Computed values

Crystal  Space group  Case  Theory  Remark  Result  expt.
ScNbPSe2  R3m  -  PBE+D3(BJ)  -  formation energy per atom -1.13 eV atom⁻¹  -
trigonal selenium (Se)  #152  (0001) biaxial strain, ε∥ = +3%, ε⊥ = 0  AM05  -  calculated direct gap Eg,dir 0.649 eV  unstrained Se (P3221): smallest direct gap 1.95 eV (at an unstated temperature)
trigonal ZrSSe  #156  -  GW (G0W0@PBE)  -  calculated direct gap Eg,dir 2.034 eV  -
hexagonal Ir2GaPb  #187  -  r²SCAN  doubtful  N(E) within ~0.2 eV of EF 0.396 states/eV per atom  -
orthorhombic Al2In2BiAs2Sb  #25  uniaxial [010] strain of -3%  PET-OMat-S (machine-learned potential)  -  strain energy 5.354 meV per atom; uniaxial tensile stress (negative in compression) -1.822 GPa  -
orthorhombic Mg2Zn3O5  #44  (001) biaxial strain, ε∥ = +1%, ε⊥ = 0  PBEsol  -  me* 0.23 m_e  -
orthorhombic Fe3IrPt3Ni5  #47  -  LDA  -  total magnetic moment per atom 1.10 μB/atom  -
monoclinic BiVS4  #10  -  PBE+D3(BJ)  -  total magnetic moment per atom 0.00 μB/atom  -
GeSSe  -  sheet, on the lattice of SnSSe  WC  -  calculated Eg 0.44 eV  -
Al2NP  P-6m2  -  r2SCAN+D3(BJ)  -  calculated direct gap Eg,dir 1.066 eV  -
tetragonal LaBiAl2O6  #121  -  WC  -  calculated Eg 2.51 eV  -
trigonal In2AlP3  #156  -  PET-OMAD-S+D3(BJ) (machine-learned potential)  -  elastic tensor component C44 28.46 GPa; νH 0.308; empirically predicted hardness HV 4.964 GPa; longitudinal wave speed cL in a polycrystal 5.307 km s⁻¹; isotropic aggregate VS 2.797 km s⁻¹; elastic Debye temperature θD 327.3 K  -